| Formula | Space group | Case | Method | Theoretical electronic band gap [eV] | experiment |
|---|---|---|---|---|---|
| 3R-niobium diselenide | - | - | rSCAN | 0.00 | NbSe2 (trigonal prismatic polymorph): band gap = 0 eV (a metal, no gap) |
| SnSiSSe3 | No. 156 | - | PBE0@PBE | 1.68 | - |
| Sn2ZrTe3S2Se | No. 156 | - | HSE06 | 0.00 | - |
| V4GaTe8 | No. 216 | - | SCAN | 0.00 | - |
| nickel carbonate | No. 167 | under biaxial strain of +1% in the (0001) plane | mBJ | 5.30 | - |
| GdCo4B4 | No. 137 | -1.2% uniaxial deformation along [110] | PBE | 0.00 | - |
| γ-indium monoselenide | No. 160 | - | PBE+D4 | 0.27 | band gap = 1.32 eV (rhombohedral, indirect) |
| BaZnCO3F2 | No. 176 | under biaxial strain of -3% in the (10-10) plane | vdW-DF2 | 5.44 | - |
| Co2NiCu | No. 25 | - | PBE | 0.00 | - |
| cubic zirconia | - | at 3 GPa | PBE0 | 5.78 | ZrO2 (cubic fluorite, Fm-3m) at ambient pressure: band gap = 5.8 eV (indirect) |
| PbWS2Se2 | No. 10 | - | r2SCAN+rVV10 | 0.00 | - |
| 2H-tin disulfide | No. 164 | +0.5% uniaxial deformation along [1-100] | PBE+D3(BJ) | 1.20 | unstrained SnS2 (2H polytype, hexagonal layered, P-3m1): band gap = 2.25 eV (single crystal, 300 K, FTIR optical absorption) |